DFT results

At the HSE06 level, Ge1 P2 [I-42m, no. 121] shows a calculated least direct gap of 2.35 eV.

At the HSE06 level, Ni1 O2 Sr1 [Cmcm, no. 63] shows a calculated least direct gap of 3.12 eV.

At the r2SCAN+rVV10 level, Ag1 Ge2 S4 Tm1 [Cm, no. 8] (remark: 4f levels left out) shows a calculated least direct gap of 1.02 eV.

At the r2SCAN+rVV10 level, K1 Te2 Y1 [R-3m, no. 166] shows a calculated least direct gap of 2.54 eV.

At the HSE06 level, Ca1 Li1 O4 V1 [Cmcm, no. 63] shows a calculated least direct gap of 5.30 eV.

At the HSE06 level, Mn3As2 [P21/m] shows a calculated least direct gap of 1.23 eV.

According to HSE06, Lu2TeS2 [R-3m] has a calculated least direct gap of 3.60 eV.

At the r²SCAN level, Ag1 O6 Rb1 Ta2 [Fm-3m, no. 225] shows a calculated least direct gap of 2.50 eV.

According to HSE06, Tl2Cu2TiS4 [P42/mcm] has a calculated least direct gap of 2.28 eV.

According to HSE06, Ca1 Li1 Sb1 [Pnma, no. 62] has a calculated least direct gap of 1.21 eV.

At the HSE06 level, Li2CeBr4Cl2 [C2/m] shows a calculated least direct gap of 2.64 eV.

According to HSE06, Cl1 O1 Sb1 [Pnma, no. 62] has a calculated least direct gap of 3.18 eV.

In experiments on Hg2GeSe4 (I-4), the band gap is 1.17 eV (powder, UV-vis diffuse reflectance) and the density is 7.241 g/cm³ (low-temperature tetragonal, 150 K, calculated from lattice parameters, X-ray). According to HSE06, thiogallate-type Hg2GeSe4 has a calculated least direct gap of 1.29 eV, a density of 6.84 g/cm³ and an energy above competing phases of 1 meV/atom.

At the rev-vdW-DF2 level, As1 Ca1 Na1 [P4/nmm, no. 129] shows a calculated least direct gap of 0.92 eV.

According to r²SCAN, Ac1 K1 O2 [P63/mmc, no. 194] has a calculated least direct gap of 4.05 eV.

According to vdW-DF-cx, Ag3AuBr4 [P-42m] has a calculated least direct gap of 0.47 eV.

At the HSE06 level, ordered K0.5Na0.5SnI3 [R3, no. 146] shows a calculated least direct gap of 1.90 eV.

At the HSE06+D3 level, C1 Cl2 La1 Y1 [P3m1, no. 156] shows a calculated least direct gap of 1.44 eV and a density of 4.51 g/cm³.

According to HSE06, KHoS2 [P63/mmc] (remark: 4f levels left out) has a calculated least direct gap of 3.94 eV.

At the HSE06 level, Ni1 Se2 Tl2 [Pbam, no. 55] shows a calculated least direct gap of 1.32 eV.

According to HSE06, NaHS [R3m] has a calculated least direct gap of 4.48 eV.

At the HSE06 level, Ga1 Na1 O4 Zn2 [I-42m, no. 121] shows a calculated least direct gap of 3.35 eV.

At the HSE06 level, F5 Na1 Sn2 [P-1, no. 2] shows a calculated least direct gap of 4.26 eV.

At the HSE06 level, Cl3 Rb1 [P63/mmc, no. 194] shows a calculated least direct gap of 3.01 eV.